Q: What does r2SCAN give for the wurtzite MgTe (101̄0) surface (7.9 Å film)?
A: The γ_surf is 0.3 J m-2.

Q: What does PBE give for the ordered NiSi₀.₅Ge₀.₅ (010) surface in Pmc2₁ (17.0 Å film)?
A: The γ_surf is 1.9 J m-2.

Q: What does r2SCAN give for TaSi3C4 in P3m1?
A: The DOS near EF (about ±0.4 eV) is 0.134 states/eV per atom.

Q: What does PBEsol give for the (11-20) surface of ZrTiC2 in R-3m (4.8 Å film)?
A: The DOS near EF (about ±0.2 eV) is 0.515 states/eV per atom.

Q: What does PBEsol give for TiSnS₄ in Imma?
A: The cell volume per atom is 21 Å³/atom.

Task: estimate the PBEsol result for the ZrWC₂ (112̄0) surface in P6̄m2 (6.2 Å film).
Answer: WF 3.8 eV

Task: estimate the LDA result for a neutral vacancy on the Hf sublattice (V_Hf) in HfZrCN in P3m1 (36-atom cell).
Answer: DOS near EF (about ±0.4 eV) 0.321 states/eV per atom

Q: What does PBEsol give for alpha-Sn?
A: The cell volume per atom is 35 Å³/atom.
Measurements on it find a volume of 34.19 Å³/atom (diffraction).